Calculated properties

With BLYP, we obtain for RhCr [Pmma, No. 51] (at 2 GPa) an average volume per atom of 13.3 Å^3/atom. Calculations on GaAu2Y3 [P4/mmm, No. 123] with rev-vdW-DF2 yield an average volume per atom of 22.8 Å^3/atom. With HSE06, we obtain for BaPb3O4 [I4mm] an average volume per atom of 22.7 Å^3/atom. Calculations on Bi2Te2S [C2/m, No. 12] with HSE06+D3(BJ) yield an average volume per atom of 29.5 Å^3/atom. As measured, Bi2Te2S (R-3m) has a volume of 32.29 Å³/atom (diffraction). With r²SCAN, we obtain for NbTi5 [P-62m, No. 189] an average volume per atom of 17.5 Å^3/atom. With r²SCAN, we obtain for AlRh [P4/mmm, No. 123] an average volume per atom of 13.2 Å^3/atom. Calculations on InCu4Sc [F-43m, No. 216] with TM yield an average volume per atom of 14.1 Å^3/atom. With MS-B86bl, we obtain for KSe4S4 [I-4, No. 82] an average volume per atom of 39.9 Å^3/atom. With mBEEF, we obtain for NaO [P63/mmc, No. 194] an average volume per atom of 12.2 Å^3/atom. As measured, NaO (P-62m) has a volume of 12.40 Å³/atom (diffraction). Calculations on B2 FeSi with HISS yield an average volume per atom of 9.7 Å^3/atom. Calculations on AlPtCa [P-62m, No. 189] with GGA-PBEsol yield an average volume per atom of 19.3 Å^3/atom. In experiments on AlPtCa (Pnma), the volume is 19.82 Å³/atom (293 K, diffraction). Calculations on wurtzite CdS [P63mc] (-1% uniaxial strain along [11-20]) with vdW-DF-C09 yield an average volume per atom of 25.2 Å^3/atom. In the lab, unstrained CdS (P63mc) shows a volume of 25.12 Å³/atom (diffraction). Calculations on HgCs2IBr3 [Immm, No. 71] with r²SCAN yield an average volume per atom of 43.3 Å^3/atom. With HSE12, we obtain for TaScC2 [R-3m, No. 166] an average volume per atom of 11.6 Å^3/atom. Calculations on AlBiS2 [C2/c] with optB88-vdW yield an average volume per atom of 22.7 Å^3/atom. With MS-PBEl, we obtain for Ir2CaBaN2 [P-4m2, No. 115] an average volume per atom of 18.9 Å^3/atom. Calculations on Mg4S2SeTe [R3m, No. 160] with GGA-PBEsol yield an average volume per atom of 25.9 Å^3/atom. Calculations on Mo2CuNi [Pmm2] with GGA-PBEsol yield an average volume per atom of 13.0 Å^3/atom. Calculations on Ba2SSe [R-3m, No. 166] (-2.4% uniaxial strain along [0001]) with r²SCAN yield an average volume per atom of 34.5 Å^3/atom. Calculations on In4GeSb2Te [I-42m, No. 121] with PET-MAD-S 1.6+D3(BJ) (machine-learned potential) yield an average volume per atom of 33.2 Å^3/atom. With GGA-PBEsol, we obtain for ZnSiO3 [R-3c, No. 167] an average volume per atom of 10.6 Å^3/atom. As measured, ZnSiO3 (C2/c) has a volume of 11.05 Å³/atom (diffraction). Calculations on Ta3Mo2 [I4/mmm] with HSE06 yield an average volume per atom of 16.8 Å^3/atom. Calculations on half-Heusler PbPtZr with r²SCAN yield an average volume per atom of 22.5 Å^3/atom. With GGA-PBEsol, we obtain for CrTi3N4 [Pm-3m, No. 221] an average volume per atom of 9.1 Å^3/atom.